Task: estimate the HSE06@PBE result for GeSi2N4 (Pm, #6).
Answer: computed band gap 5.21 eV

Task: estimate the DFT-PBEsol result for aluminum nitride (+0.5% uniaxial strain along [1-100]).
Answer: mean transverse strain -0.128 %

Task: estimate the DFT-PBEsol result for GaTaP (P-62m, #189).
Answer: lattice constant a 6.915 Å, lattice constant c 3.345 Å, density 10.13 g/cm³, mean distance to the nearest neighbour 2.586 Å, shortest distance from P to its first shell of neighbours 2.525 Å and longest distance from P to its first shell of neighbours 2.711 Å

Q: What does PBE+D3(BJ) give for MoW3S6Te2 (Pm, #6) (-0.75% biaxial strain in the (001) plane)?
A: The hole mass (harmonic mean over directions) is 0.906 m_e, the energy relative to the unstrained cell is 1.771 meV/atom and the mean in-plane stress, positive in tension is -1.863 GPa.

Q: What does DFT-PBEsol give for GaInZn3O6 (R3m, #160) (at 6 GPa)?
A: The computed band gap is 1.07 eV.
When GaInZn3O6 (amorphous) is measured, the optical gap is 2.95 eV (298 K, nominal target composition, film Zn content differs, Tauc plot).

Q: What does DFT-PBE give for CdAu4Cs2S4 (Ibam, #72)?
A: The hole mass (harmonic mean over directions) is 2.521 m_e.

Task: estimate the r²SCAN+D3(BJ) result for Al3Ga2As5 (I-4m2, #119) (-0.8% biaxial strain in the (001) plane).
Answer: volume 22.3 Å³ per atom

Q: What does DFT-r2SCAN give for Al2AgCo (P4/mmm, #123) (-1% uniaxial strain along [001])?
A: The volume is 13.8 Å³ per atom.

Task: estimate the GLLB-SC result for a two-dimensional (2D) nanosheet of SnPbO2 (+1.6% biaxial strain in its plane).
Answer: hole mass (harmonic mean over directions) 4.540 m_e

Task: estimate the PW91 result for cubic SrFeO3 (Pm-3m) (on the lattice of BaFeO3).
Answer: magnetic moment 0.72 μB per atom
In the lab, unstrained SrFeO3 (Pm-3m) shows a saturation moment per atom of 0.7 μB (in a saturating field, 4 K, pulsed-field magnetization along [111]).

Task: estimate the DFT-PBE result for CeOTe (F-43m, #216) (remark: doubtful).
Answer: electron effective mass 3.63 electron masses

Q: What does DFT (LDA) give for tantalum(V) nitride (Cmcm, #63) (-3.6% biaxial strain in the (001) plane, other dimensions held)?
A: The hole mass (harmonic mean over directions) is 0.493 m_e.

Q: What does r²SCANh give for MgGeTi2O6 (R3, #146)?
A: The computed smallest direct gap is 2.973 eV.

Task: estimate the PBE+D3(BJ) result for SnO (Pmn21).
Answer: lowest optical phonon at the zone centre (negative if imaginary) 95.77 cm⁻¹, mean electronic relative permittivity 7.470 and long-wavelength refractive index (mean over directions) 2.733
In the lab, SnO (P4/nmm) shows a refractive index of 2.78 (at 589 nm).

Task: estimate the DFT-r2SCAN result for Hf2WVO8 (Cmmm) (+2% biaxial strain in the (100) plane).
Answer: lattice constant a 6.661 Å, lattice constant b 6.898 Å, lattice constant c 6.406 Å, density 8.120 g/cm³, mean distance to the nearest neighbour 1.983 Å and shortest distance from Hf to its first shell of neighbours 2.033 Å

Q: What does DFT-PBE give for Zr3GeO8 (Immm) (-2% uniaxial strain along [010])?
A: The volume is 12.1 Å³ per atom.
When unstrained Zr3GeO8 (I-42m) is measured, the volume is 10.91 Å³/atom (diffraction).